CsCrSe₂(112̄0) surface (R3̄m, #166), 3.9 Å thick film by r2SCAN+rVV10 -> largest spin moment on one atom 3.109 μB
ZnTe2V2O10 (P-1), neutral O vacancy (site 1 of 5), 30-atom cell by r2SCAN meta-GGA (remark: doubtful: differences from other cells or methods may come from unequal k-meshes, smearings or other settings) -> largest spin moment on one atom 0.768 μB
LiFeSi₂O₆(110) surface (C2/c, #15), 12.6 Å thick film by r2SCAN meta-GGA (remark: not the ground state) -> largest spin moment on one atom 4.014 μB
Nb4CrN5 (I4/m), (100) surface, 13.7 Å film by r2SCAN meta-GGA (remark: doubtful: the result may have an error that comes from the set-up or the analysis) -> largest spin moment on one atom 2.888 μB
NbIrCo4 (F-43m) by HSE06 hybrid DFT -> largest spin moment on one atom 2.159 μB
MgMnAu2 (Fm-3m), (110) surface, 4.5 Å film by r2SCAN+rVV10 (remark: doubtful: the result may have an error that comes from the set-up or the analysis) -> largest spin moment on one atom 4.412 μB
Cs4RhO4 (I4/m), (100) surface, 12.9 Å film by DFT (PBEsol) (remark: not the ground state) -> largest spin moment on one atom 1.360 μB
HoAu₂ (I4/mmm, #139) by HISS -> largest spin moment on one atom 4.032 μB; vs observed: ordered moment = 6.4 μB (for Ho, neutron powder diffraction)